{"compound": "HfNb7C2N6", "space_group": "Pmm2", "system": "under 5 GPa", "method": "PET-MAD-S 1.6 (machine-learned potential)", "V/N [Å³ per atom]": 10.8}
{"compound": "NiO", "space_group": "R-3m", "system": "+2.4% uniaxial strain along [0001], other dimensions held", "method": "DFT-LDA", "net spin moment [Bohr magnetons per atom]": 0.00}
{"compound": "SnMoS4", "space_group": "Imma", "system": "under 1.5 GPa", "method": "DFT (PBEsol)", "calculated E_gap [eV]": 0.00}
{"compound": "wolframite nickel tungstate", "system": "treated as non-magnetic", "method": "DFT (PBE)", "V/N [Å³ per atom]": 10.6, "measured": "NiWO4 (P2/c): volume = 10.65 Å³/atom (diffraction)"}
{"compound": "Re2S2SeTe", "space_group": "P3m1", "method": "rVV10", "net spin moment [Bohr magnetons per atom]": 0.08}
{"compound": "MnFe3Pd2Ni2", "space_group": "P4mm", "method": "r2SCAN meta-GGA", "calculated E_gap [eV]": 0.00}
{"compound": "Hf2VN3", "space_group": "P2/m", "system": "+2.4% biaxial strain in the (001) plane", "method": "DFT (PBEsol)", "V/N [Å³ per atom]": 10.9}
{"compound": "Mg9Gd2Os4Zn8", "space_group": "I-42m", "method": "PBE+U", "net spin moment [Bohr magnetons per atom]": 0.65}